Computed values

| Crystal | Space group | Case | Theory | Debye temperature ΘD from the average sound velocity [K] | experimental value |
|---|---|---|---|---|---|
| tetragonal TiTaAl₂ | #123 | - | r2SCAN | 436.1 | - |
| NaTl-type LiAl | - | - | PBEsol | 581.3 | - |
| trigonal HfNbCN | #156 | - | PBEsol | 573.6 | - |
| calcite-type InBO3 | R-3c | - | PBEsol | 551.4 | - |
| tetragonal TaMo₂ | #139 | - | r2SCAN | 396.0 | - |
| cubic SnPb₃Se₄ | #221 | - | PBEsol | 212.5 | - |
| wurtzite GaN | P63mc | -3% uniaxial strain along [0001] | PBEsol | 612.0 | unstrained GaN (wurtzite, P63mc): Debye temperature 600 K |
| rock-salt ScS | #225 | - | PBEsol | 508.9 | - |
| PdAgSnSb | P3m1 | - | PBEsol | 208.2 | - |
| tetragonal NiRhAl₂ | #123 | - | r2SCAN | 509.2 | - |
| tetragonal ordered AgBr₀.₅Cl₀.₅ | #123 | - | PBE | 138.5 | - |
| trigonal HfMoN | #156 | - | PBEsol | 458.0 | - |
| tetragonal ordered AlAs₀.₅P₀.₅ | #115 | - | LDA | 450.2 | - |
| tetragonal ZrVC₂ | #123 | - | PBEsol | 794.0 | - |
| rhombohedral ordered Li₂Se₀.₅S₀.₅ | #166 | superlattice with a 1 + 1 repeat | PBEsol | 460.5 | - |
| tetragonal HfTaC₂ | #123 | superlattice with a 1 + 1 repeat | PBEsol | 574.8 | - |
| baddeleyite (ZrO₂) | - | - | PBEsol | 575.8 | - |
| BaMg2As2 | C2/m | - | PBEsol | 317.9 | - |
| trigonal GaBPSb | #156 | -4.5% [0001] uniaxial strain | PBEsol | 438.2 | - |
| trigonal VNbCN | #156 | - | PBEsol | 717.8 | - |
| trigonal TaNbSi | #156 | - | r2SCAN | 268.6 | - |
| tetragonal TiAgGa₂ | #119 | - | r2SCAN | 320.1 | - |
| K4I3F | Pm-3m | - | PBEsol | 150.0 | - |
| TiCuCoAl | P4mm | - | PBEsol | 474.3 | - |
| InAl2N3 | I-4m2 | - | PBEsol | 615.6 | - |
| tetragonal RuCoSi₂ | #123 | - | LDA | 502.3 | - |
| tetragonal ordered BeTe₀.₅S₀.₅ | #115 | - | LDA | 452.3 | - |
| CoAgAl2 | Fm-3m | - | PBEsol | 368.3 | - |
| trigonal NiCuAl | #156 | - | r2SCAN | 430.6 | - |
| CdI2-type PdTe₂ | - | - | PBEsol | 221.9 | Debye temperature 212 K (layered transition metal dichalcogenide, single crystal, calorimetric, relaxation calorimetry) |
| Sc3PbS4 | Pm-3m | - | PET-OMAD-S (machine-learned potential) | 340.0 | - |
| tetragonal ordered PbTe₀.₅S₀.₅ | #123 | - | PBEsol | 201.8 | - |